{"compound": "monoclinic C2H6N4S2", "space_group": "P21/c", "method": "r2SCAN+D3(BJ)", "V/N [Å³ per atom]": 10.5}
{"compound": "MoB", "space_group": "I41/amd", "method": "SCAN+rVV10", "V/N [Å³ per atom]": 10.2, "measured": "volume 10.23 Å³/atom (diffraction)"}